First-principles data

We ran rVV10 on Ag2Ba2CoO2Se2 (I4/mmm) and found that its calculated VBM–CBM gap is 0.00 eV. In the lab, Ag2Ba2CoO2Se2 (I4/mmm) shows a band gap of 1.49 eV (optical). We ran HSE06 on cubic HfO2 (Fm-3m) and found that its calculated VBM–CBM gap is 5.39 eV. Experiment gives HfO2 (phase not stated) a band gap of 5.6 eV (approximate, gate dielectric).